AlLaO$_3$ (I4/mcm) by AM05 -> calculated smallest direct gap 3.586 eV [expt.: AlLaO3 (R-3c): band gap 5.6 eV (single crystal, optical measurement)]
Sn$_3$N$_4$ (P31c) by GGA-PBEsol -> lattice constant a 9.107 Å, lattice constant c 6.591 Å, density 5.783 g/cm³, mean distance to the nearest neighbour 2.030 Å, shortest distance from Sn to another atom 2.025 Å [expt.: Sn3N4 (γ, spinel, Fd-3m): density 7.42 g/cm³]
rutile GeO$_2$ (P4$_2$/mnm), at 2.5 GPa by GGA-PBE -> calculated smallest direct gap 1.214 eV [expt.: GeO2 (rutile, P42/mnm) at ambient pressure: band gap 4.68 eV]
NiMo$_3$ (Pm$\bar{3}$m), on the lattice of Fe3Ni by r²SCAN -> net moment 0.00 μB per atom
RbAgCl2 (P-3m1) by r²SCAN -> mean electron mass 0.37 electron masses
Cu$_5$Ge$_2$ (R$\bar{3}$m) by r²SCAN (remark: doubtful: it includes the strain energy of another functional's geometry) -> energy of formation 0.08 eV per atom
TiVSi4 (F222), +1% biaxial strain in the (100) plane by GGA-PBEsol -> volume 13.3 Å³ per atom
CoMnPr (Ima2), -1.2% biaxial strain in the (001) plane by MACE-MPA-0 (machine-learned potential) (remark: doubtful: it relaxed to a cell whose proportions differ from the given one's by over 8%) -> volume 17.6 Å³ per atom
BSb (P$\bar{6}$m2) by r²SCAN+rVV10 (remark: without LO-TO splitting) -> top optical phonon 733 cm⁻¹
tetragonal WSi2 (I4/mmm) by PET-OMat-S (machine-learned potential) (remark: without LO-TO splitting) -> top optical phonon 435 cm⁻¹ [expt.: WSi2 (I4/mmm): highest zone-centre phonon 450 cm⁻¹ (film, Raman scattering)]
ZnO (P4/mmm), -3% biaxial strain in the (001) plane, other dimensions held by rev-vdW-DF2 -> calculated band gap 0.00 eV [expt.: unstrained ZnO (hexagonal): band gap 3.2 eV (300 K, direct)]
h-BN (P6$_3$/mmc), +2.4% biaxial strain in the (0001) plane by vdW-DF-cx (remark: doubtful) -> hole mass (harmonic mean over directions) 0.907 m_e
Ru$_6$MoTi (P$\bar{6}$m2) by GGA-PBE -> density of states within about 0.2 eV of the Fermi level 1.303 states/eV per atom
SnPbSi (P3m1) by GGA-PBEsol -> volume 31.2 Å³ per atom
BiSbSe$_3$, atomically thin sheet by GGA-PBEsol -> ionization potential 5.47 eV
KH$_2$PO$_3$S (Cm) by GGA-PBE -> hole mass (harmonic mean over directions) 7.195 m_e